Calculated properties

1. AlRuO3 (aluminum ruthenium oxide) (space group Pm-3m, No. 221): BEEF-vdW calculated Eg 0.0 eV
2. H7 N3 O3 Sn1 (space group P21/c, No. 14): DFT-LDA calculated Eg 3.3 eV
3. CS2 (space group P42/mnm): rVV10 single-crystal elastic constant C33 11.23 GPa, single-crystal elastic constant C44 3.30 GPa
4. Ti6SiGe5 (space group C2): SevenNet-l3i5 (machine-learned potential) E_f -0.6 eV/atom
5. K2UBr6 (potassium uranium bromide) (space group Fm-3m, No. 225): hybrid DFT (HSE06) largest atomic spin magnetic moment 1.955 μB
6. Cd2LaInSi (cadmium lanthanum indium silicide) (space group I4mm, No. 107), lattice parameters set to Mg2LaInSi values: hybrid DFT (HSE06) density of electronic states g(E) within roughly 0.2 eV on either side of the Fermi level 0.446 states/eV per atom
7. Co4 Ge1 Si1 Y2 (space group Amm2, No. 38), spin-restricted: hybrid DFT (HSE06) density of electronic states g(E) within roughly 0.4 eV on either side of the Fermi level 0.372 states/eV per atom
8. intermetallic TaNi6Ga (space group P4/mmm, No. 123): r²SCAN-L (remark: doubtful: it includes the strain energy of another functional's geometry) E_f -0.3 eV/atom
9. intermetallic V2CoGa (space group Immm, No. 71): MS-PBEl density of electronic states g(E) within roughly 0.2 eV on either side of the Fermi level 0.921 states/eV per atom, avg. Fermi velocity vF 2.563 10⁵ m/s
10. Ag2 Au1 Cu5 In6 Sn2 (space group Fmm2, No. 42), +2.4% isotropic strain within the (010) plane: BEEF-vdW density of electronic states g(E) within roughly 0.4 eV on either side of the Fermi level 0.320 states/eV per atom
11. La2BiAs (lanthanum bismuth arsenide) (space group P4/mmm, No. 123): DFT (r2SCAN) single-crystal elastic constant C33 138.9 GPa, single-crystal elastic constant C44 25.40 GPa, Poisson's ratio (Voigt–Reuss–Hill average) 0.246, aggregate compressional wave velocity VP 3.919 km s⁻¹, polycrystalline shear wave velocity 2.274 km s⁻¹, Debye temperature from elastic wave velocities 233.3 K
12. V2IrNi2Si4 (vanadium iridium nickel silicide) (space group P3m1, No. 156), uniaxial strain ∥ [0001]: -2%: rMS-RPBEl density of electronic states g(E) within roughly 0.2 eV on either side of the Fermi level 0.478 states/eV per atom, degree of spin polarisation around EF 13.77 %, largest atomic spin magnetic moment 0.794 μB
13. Cd6 S1 Te5 (space group C2/m, No. 12): BEEF-vdW (remark: doubtful: it includes the strain energy of another functional's geometry) E_f -0.3 eV/atom
14. BiGa2FeO6 (bismuth gallium iron oxide) (space group R3, No. 146): DFT (r2SCAN) (remark: not the ground state) Debye temperature from elastic wave velocities 458.4 K
15. intermetallic Ti8Cr (space group I4/mmm, No. 139): hybrid DFT (HSE06) E_f 0.3 eV/atom
16. thortveitite-type In2Ge2O7 (space group C2/m): r²SCAN-L me* 0.25 m₀
17. C2 N2 S1 (space group Pbca, No. 61), +1% isotropic strain within the (100) plane: HSE06+D3(BJ) calculated minimum direct band gap 4.975 eV
18. PbSnMgTe3 (space group Imm2), +3% biaxial strain in the (100) plane: vdW-DF2 total energy per atom referenced to zero strain 10.20 meV/atom, ⟨σ∥⟩ (tension positive) 1.401 GPa
19. intermetallic NiAgIn4 (space group P4/mmm, No. 123): PBEsol+DMFT maximum long-time d-shell magnetic moment in the paramagnetic phase 0.037 μB, largest instantaneous d-electron local moment 0.955 μB, quasiparticle mass enhancement factor m*/mb 1.085
20. Cu2ZnPbTe4 (copper zinc lead telluride) (space group Aem2, No. 39), lattice parameters set to Cu2ZnGeTe4 values: DFT (PBEsol) density of electronic states g(E) within roughly 0.4 eV on either side of the Fermi level 0.380 states/eV per atom
21. CuF3 (copper(III) fluoride) (space group C2/m, No. 12), +4.5% shear, axes [010] and [001]: HSE06+D3(BJ) largest atomic spin magnetic moment 1.185 μB
22. YBr3 (space group P63/m): DFT (PBEsol) cell volume per atom 29 Å³/atom
23. intermetallic AgAl4 (space group R-3m, No. 166): HISS calculated Eg 0.0 eV
24. CoNi2CuSn4 (space group P3m1): DFT (r2SCAN) ρ 8.584 g/cc, average nearest-neighbor distance ⟨dNN⟩ 2.552 Å, a-axis lattice constant 3.980 Å, cell parameter along the c axis 10.08 Å, mean bond length between the Ni site and its 8 nearest neighbours 2.586 Å
25. FeAs (space group I41md): DFT (PBEsol) cell volume per atom 14 Å³/atom; vs experiment: FeAs (Pnma): volume = 13.81 Å³/atom (diffraction)
26. intermetallic TiPtNiGa (space group F-43m, No. 216): DFT (r2SCAN) ρ 11.05 g/cc, average nearest-neighbor distance ⟨dNN⟩ 2.627 Å, a-axis lattice constant 6.066 Å, mean bond length between the Pt site and its 8 nearest neighbours 2.627 Å
27. Ag2 Al1 Ga1 Se6 Zn2 (space group P1, No. 1): DFT (r2SCAN) me* 0.13 m₀
28. HfZrMo4O16 (space group C2): WC (remark: doubtful) hole eff. mass (directional harmonic avg.) 2.112 m₀
29. intermetallic MoW2Al6 (space group C222, No. 21), under 6 GPa: DFT-LDA density of electronic states g(E) within roughly 0.2 eV on either side of the Fermi level 0.692 states/eV per atom
30. intermetallic PtCo4Ni3 (space group Pmm2, No. 25), +1% isotropic strain within the (010) plane: EAM (force field) total energy per atom referenced to zero strain 1.009 meV/atom, ⟨σ∥⟩ (tension positive) 1.375 GPa
31. RuCoNi2Si8 (ruthenium cobalt nickel silicide) (space group R-3m, No. 166): LDA (VWN) density of electronic states g(E) within roughly 0.4 eV on either side of the Fermi level 0.276 states/eV per atom
32. InScN2 (indium scandium nitride) (space group P-3m1, No. 164), P-3m1 site ordering, fraction of unlike pairs = 25%: hybrid DFT (HSE06) calculated Eg 1.7 eV